Q: What does GGA-PBEsol give for FePtNi6 (Fm-3m)?
A: The lattice constant a is 7.098 Å.

Task: estimate the LDA result for the (110) facet of ordered Cs0.5Rb0.5 (Pm-3m, No. 221) (12.2 Å film).
Answer: density of states within about 0.2 eV of the Fermi level 0.781 states/eV per atom

Q: What does GGA-PBEsol give for a (001) film of CaSi (about 10 Å thick, with Sc for the outermost Ca)?
A: The theoretical band gap is 0.0 eV.

Q: What does GGA-PBEsol give for KHgSb (P63/mmc, No. 194)?
A: The lattice constant a is 4.807 Å and the lattice constant c is 10.17 Å.
Measurements on it find a = 4.78, c = 10.22 Å (powder diffraction).